We ran r2SCAN+rVV10 on europium [No. 229] and found that its G (polycrystalline average) is 9.97 GPa, its orientation-averaged Young's modulus is 24.8 GPa and its isotropic Poisson's ratio is 0.244. When Eu (bcc, Im-3m) is measured, the shear modulus is 7.9 GPa (300 K), the Young's modulus is 18.2 GPa and the Poisson's ratio is 0.167. We ran AM05 on rock-salt lanthanum monotelluride and found that its volume per atom is 32.7 Å³ per atom. Measurements on it find a volume of 33.32 Å³/atom (diffraction).